crystal	symmetry	system	theory	remark	result	lab value
TiRuO₄	C2/m	-	vdW-DF2	-	average DOS within approximately ±0.4 eV of the Fermi level 0.477 states/eV per atom; near-EF spin polarization -44.04 %; max. atomic spin moment ms 1.322 μB	-
PbFCl-type NdSF	-	-	PBEsol	-	a 3.890 angstrom; c-axis length 6.799 angstrom; ρ 6.303 g/cc; mean nearest-neighbour distance 2.609 angstrom	a = 3.939, c = 6.916 Å (diffraction), density = 6.1 g/cm³ (tetragonal PbFCl type, 298 K, directly measured, not X-ray)
A15 Mo₃Pt	Pm3̄n	at 20 GPa	mBEEF	-	average DOS within approximately ±0.2 eV of the Fermi level 0.897 states/eV per atom	-
CrNi₂	Pnma	-	PBEsol	-	bulk modulus B0 258 GPa	-
Ba₂RuFeO₆	Fm3̄m	-1.5% uniaxial strain along [111]	PET-OMat-S (machine-learned potential)	-	atomic volume 13.2 A^3/atom	-
Nb3Au	Pm-3n	-	HSEsol	-	calculated energy gap 0.00 eV	band gap = 0 eV (A15, a metal, no gap)
GePb₁₀C₃	R3m	-	rev-vdW-DF2	-	heat of formation 0.86 eV atom⁻¹	-
UAl2	Fd-3m	+2.4% uniaxial strain along [001]	LDA	-	atomic volume 18.1 A^3/atom	-
C₂₀H₂₀F₆O₄PS₁₂	P1̄	-	vdW-DF2	-	atomic volume 12.5 A^3/atom	volume = 12.20 Å³/atom (293 K, diffraction)
CdGaBiTe	R3m	-	PET-OMAD-S (machine-learned potential)	-	single-crystal elastic constant C44 14.30 GPa; Poisson's ratio (Hill) 0.321; speed of sound (longitudinal, polycrystalline) 3.077 km/s; transverse wave speed cT in a polycrystalline solid 1.580 km/s; Debye temperature ΘD from the average sound velocity 164.5 K	-
MgRh2Zn3Si2	P3m1	-	PET-OMat-S (machine-learned potential)	-	single-crystal elastic constant C44 57.52 GPa; Poisson's ratio (Hill) 0.267; speed of sound (longitudinal, polycrystalline) 5.541 km/s; transverse wave speed cT in a polycrystalline solid 3.123 km/s; Debye temperature ΘD from the average sound velocity 416.4 K	-
hafnium lead carbide MAX phase	-	-	AM05	-	average DOS within approximately ±0.2 eV of the Fermi level 0.381 states/eV per atom	-
Co₆Pd₂Sn₃Sb	Pmm2	-	HSE06	doubtful	atomic volume 17.2 A^3/atom	-
RbCrSe₂O₈	P3̄	on the lattice of RbCrS2O8	mBJ	-	magnetic moment per atom 0.25 μB/atom	-
CdI2-type hafnium disulphide	-	-1% uniaxial strain along [0001]	rev-vdW-DF2	-	calculated lowest direct bandgap 1.770 eV	-
η-AuSn₄	Ccce	-	r2SCAN	-	average DOS within approximately ±0.2 eV of the Fermi level 0.404 states/eV per atom	-
ZrSnSSe₃	Cm	-	HSE06+D3(BJ)	doubtful	calculated energy gap 0.29 eV	-
NaCdF₃	Pm3̄m	-	LDA	doubtful	reciprocal of the direction-averaged inverse hole effective mass 0.991 m₀	-
C₅Cl₂BrI₂N	P2₁/c	-	vdW-DF3-opt1	-	atomic volume 21.1 A^3/atom	-
MgCu₂SiSSe₃	Cm	Cm order with 67% unlike pairs	r2SCAN+D4	-	calculated energy gap 1.52 eV	-
CdSnZn₂Te₄	Fmm2	-	PBEsol	-	atomic volume 33.3 A^3/atom	-
CuAuInSn₂	P3m1	-	HSE06	-	atomic volume 22.8 A^3/atom	-
GeSi₈C	R3m	-	r2SCAN	-	atomic volume 18.4 A^3/atom	-
ordered W₀.₇₅Mo₀.₂₅S₂	Imm2	-3% biaxial strain in the (010) plane	GFN1-xTB (tight binding)	doubtful: it relaxed to a cell whose proportions differ from the given one's by over 8%	atomic volume 16.3 A^3/atom	-